First-principles data

In2BP3O12 in P63/m by LAK => cell parameter a 8.217 Å, c-axis length 7.811 Å [observed: a = 8.17, c = 7.737 Å (293 K, diffraction)]
δ-titanium nitride by BEEF-vdW => magnetization M 0.00 μB per atom
cubic Laves phase LaAl2 in Fd-3m by optB86b-vdW => E_f -0.52 eV/atom [observed: formation enthalpy = -150.62 kJ/mol (298 K)]
Ba2EuSbO6 in Fm-3m by r2SCAN+D3 => cell parameter a 8.489 Å [observed: a = 8.489 Å (diffraction)]
EuCd2P2 in P-3m1 by vdW-DF3-opt2 => cell parameter a 4.322 Å, c-axis length 6.976 Å [observed: a = 4.325, c = 7.177 Å (trigonal CaAl2Si2-type, 298 K, XRD)]
rutile MnF2 in P42/mnm by r2SCAN+D3 (remark: D3 may have made this false; without LO-TO splitting) => ω_max(Γ) 483 cm^-1 [observed: highest zone-centre phonon = 480.5 cm⁻¹ (rutile, antiferromagnetic, 5 K, Raman scattering)]
L21 Pd2ZrSn by DFT (r2SCAN) => volume per atom 17.9 Å3/atom
K2Au2SnS4 in P-1, after r2SCAN+rVV10 structural relaxation by LC-ωPBE => calculated minimum direct band gap 7.84 eV
mercury indium sulfide thiospinel by r2SCAN, corrected for spin-orbit coupling => E_f -0.65 eV/atom
Fe7C3 in Pnma by MS2 => volume per atom 8.9 Å3/atom [observed: volume = 9.31 Å³/atom (diffraction)]
antifluorite sodium selenide, after r2SCAN+rVV10 structural relaxation by hybrid DFT (HSE06) => calculated band gap Eg 3.02 eV
1T-zirconium disulfide by DFT (PBE) => E_f -1.56 eV/atom [observed: formation enthalpy = -135.3 kcal/mol (298 K)]
ScAg2 in I4/mmm by revPBE+D3 => cell parameter a 3.479 Å, c-axis length 8.798 Å [observed: a = 3.519, c = 8.992 Å (MoSi2 type)]
α-tin by MS2 (remark: the same as without the splitting, since it has no polar mode) => highest Γ-point phonon frequency including LO-TO splitting 176 cm^-1 [observed: zone-centre LO phonon = 6 THz (α (diamond type))]
magnesium aluminate spinel in Fd-3m by BLYP => calculated band gap Eg 5.23 eV
rock-salt BaS in Fm-3m by PET-OMATPES (a learned potential that was trained on r2SCAN), at its own relaxed structure and not DFT's => E_f -2.47 eV/atom [observed: formation enthalpy = -463.6 kJ/mol (298.15 K, solution calorimetry and equilibria)]